With HSEsol, we obtain for the (101) surface of HfV2Ga4 (space group I4/mmm) (12.0 Å film) a calculated E_gap of 0.00 eV. When bulk HfV2Ga4 (I4/mmm) is measured, the band gap is 0 eV (a metal, no gap).
With LC-ωPBE, we obtain for monoclinic AlInAuAgTe4 (space group C2, No. 5) a calculated E_gap of 5.28 eV.